Compound	Symmetry	Case	Method	Result	measured
MgFeCrO₄	#91	-	r2SCAN+U	highest lattice vibrational frequency 727 cm^-1; mean vibrational frequency 404 cm^-1; Debye characteristic temperature from the first moment of the phonon spectrum 774 K; widest phononic band gap 10 cm^-1; energy of zero-point lattice vibrations 75.1 meV atom⁻¹; cv at 298 K 0.646 kJ/(kg K)	-
Sr₃WN₄	#31	negative charge carriers (e⁻)	HSE06+SOC	max. power factor/τ (T = 300 K) 4.7 ×10¹⁰ W/(m K² s); max. power factor/τ (T = 600 K) 12 ×10¹⁰ W/(m K² s); max. power factor/τ (T = 900 K) 19 ×10¹⁰ W/(m K² s)	-
Ba₂Zr₃O₈	#12	valence-band holes	r2SCAN+SOC	absolute Seebeck coefficient S(T = 600 K) at doping level N = 1e+18 cm⁻³ 823 μV/K; absolute Seebeck coefficient S(T = 600 K) at doping level N = 1e+19 cm⁻³ 624 μV/K; absolute Seebeck coefficient S(T = 600 K) at doping level N = 1e+20 cm⁻³ 426 μV/K; absolute Seebeck coefficient S(T = 600 K) at doping level N = 1e+21 cm⁻³ 228 μV/K	-
La₄Ga₆O₁₅	#46	-	DFT-r2SCAN	V/N 14 Å³/atom	volume 13.54 Å³/atom (293 K, diffraction)
CuZnP₂O₇	#2	-	DFT-r2SCAN	vibrational contribution to the free energy at 50 K 90 meV atom⁻¹; vibrational contribution to the free energy at 100 K 89 meV atom⁻¹; vibrational contribution to the free energy at 200 K 81 meV atom⁻¹; vibrational contribution to the free energy at 298 K 67 meV atom⁻¹; vibrational contribution to the free energy at 600 K -8 meV atom⁻¹; vibrational contribution to the free energy at 1000 K -158 meV atom⁻¹	-
Y₂Bi₂O₇	#8	-	DFT-r2SCAN	Kurtz–Perry effective second-harmonic generation coefficient dKP 9.13 pm/V; maximum second-order NLO coefficient d for co-polarized fundamental and SH waves 14.1 pm/V; Miller's ratio 0.134 pm/V	-
As₂Se₂S	#12	-	HSE06+SOC	equilibrium electron-hole pair density of the undoped crystal at 600 K 4.4e+14 per cm³; equilibrium electron-hole pair density of the undoped crystal at 900 K 4.9e+16 per cm³	-
Sr₅Ga₂F₁₆	#68	-	DFT-r2SCAN	centroid of the Sr-projected phonon DOS 137 cm^-1; centroid of the Ga-projected phonon DOS 267 cm^-1; centroid of the F-projected phonon DOS 278 cm^-1	-